First-principles data

trigonal mercury telluride [No. 154], scandium substituting for mercury, 1 of 12 replaced | DFT-PBEsol | lattice constant a 4.403 Å | lattice constant c 10.41 Å | mean distance from the doped site to its 2 nearest neighbours 2.860 Å | change in volume per atom -2.070 %
tetragonal AgAlCd2S4 [No. 121] | DFT-HSE06 | lattice constant a 5.828 Å | lattice constant c 11.03 Å | density 4.325 g/cm³ | mean distance to the nearest neighbour 2.374 Å | shortest distance between two atoms 2.262 Å
D03 Fe3Ga [Fm-3m], In substituting for Fe (next to 4 Fe and 4 Ga), 1 in 24 | DFT-r2SCAN | lattice constant a 5.845 Å | mean distance from the doped site to its 8 nearest neighbours 2.661 Å | change in volume per atom 2.619 %
rhombohedral Ag2Cl6PbSn [No. 146] | DFT-r2SCAN | lattice constant a 7.270 Å | lattice constant c 18.35 Å
orthorhombic PtSi2 [No. 58], tin substituting for platinum, 1 of 8 replaced | DFT-r2SCAN | lattice constant a 5.517 Å | lattice constant b 6.088 Å | lattice constant c 3.002 Å | mean distance from the doped site to its 8 nearest neighbours 2.828 Å | change in volume per atom 5.184 %
rhombohedral CoHgS2 [No. 166] | DFT-r2SCAN | lattice constant a 3.370 Å | lattice constant c 22.52 Å | density 7.277 g/cm³ | mean distance to the nearest neighbour 2.342 Å | mean distance from Hg to its 2 nearest neighbours 2.636 Å
orthorhombic Ca3MgO4 [No. 47], nitrogen substituting for oxygen (site 2 of 3), 1 of 16 replaced | DFT-r2SCAN | lattice constant a 3.288 Å | lattice constant b 4.704 Å | lattice constant c 6.641 Å | mean distance from the doped site to its 6 nearest neighbours 2.342 Å | change in volume per atom 0.721 %
NbSe2Br2 [C2/m], P substituting for Se (site 1 of 2), 1 in 20 | r²SCAN+D3(BJ) | lattice constant a 6.658 Å | lattice constant b 11.74 Å | lattice constant c 7.071 Å | mean distance from the doped site to its nearest neighbour 2.207 Å | change in volume per atom -0.241 %
tetragonal Bi2Cu2InO4Se2 [No. 139], iron substituting for bismuth, 1 of 8 replaced | r²SCAN+rVV10 | lattice constant a 3.781 Å | lattice constant c 24.48 Å | mean distance from the doped site to its 4 nearest neighbours 1.837 Å | change in volume per atom -1.505 %
tetragonal Cu6LaSi2 [No. 123], antimony substituting for silicon, x_Sb = 12.5% | DFT-r2SCAN | lattice constant a 4.171 Å | lattice constant c 7.731 Å | mean distance from the doped site to its 6 nearest neighbours 2.610 Å | change in volume per atom 2.284 %
tetragonal Ba3Fe2O9Sn [No. 123], zinc substituting for iron, 1 of 4 replaced | DFT-r2SCAN | lattice constant a 4.032 Å | lattice constant c 12.02 Å | mean distance from the doped site to its 6 nearest neighbours 2.147 Å | change in volume per atom 1.007 %
CdAt3 [C2], Te substituting for At (site 1 of 4), 1 in 24 | DFT-r2SCAN | lattice constant a 13.03 Å | lattice constant b 7.211 Å | lattice constant c 9.053 Å | mean distance from the doped site to its 2 nearest neighbours 2.788 Å | change in volume per atom -2.770 %
hexagonal CuGeSe7Y3 [No. 173], silicon substituting for germanium, 1 of 4 replaced | DFT-HSE06 | lattice constant a 10.29 Å | lattice constant c 6.078 Å | mean distance from the doped site to its 4 nearest neighbours 2.277 Å | change in volume per atom -0.382 %
tetragonal IrSc5Zn4 [No. 123], manganese substituting for scandium (site 1 of 3), 1 of 20 replaced | DFT-r2SCAN | lattice constant a 3.280 Å | lattice constant c 16.60 Å | mean distance from the doped site to its 8 nearest neighbours 2.716 Å | change in volume per atom -1.137 %
tetragonal MnPt3Si4Sr2 [No. 115], gallium substituting for silicon (site 3 of 3), x_Ga = 25% | DFT-PBEsol | lattice constant a 4.217 Å | lattice constant c 10.25 Å | mean distance from the doped site to its 5 nearest neighbours 2.562 Å | change in volume per atom 2.349 %
half-Heusler BiHoPd | DFT-PBEsol | lattice constant a 6.650 Å [experiment: a = 6.61 Å (half-Heusler, MgAgAs-type, powder, X-ray diffraction)]